Benchmark for Cs2GaSb2 (Pnma)

### Volume
| source | value | notes |
|---|---|---|
| r²SCAN+rVV10 | 41.81 Å³/atom | calculated |
| measured | 42.14 Å³/atom | diffraction |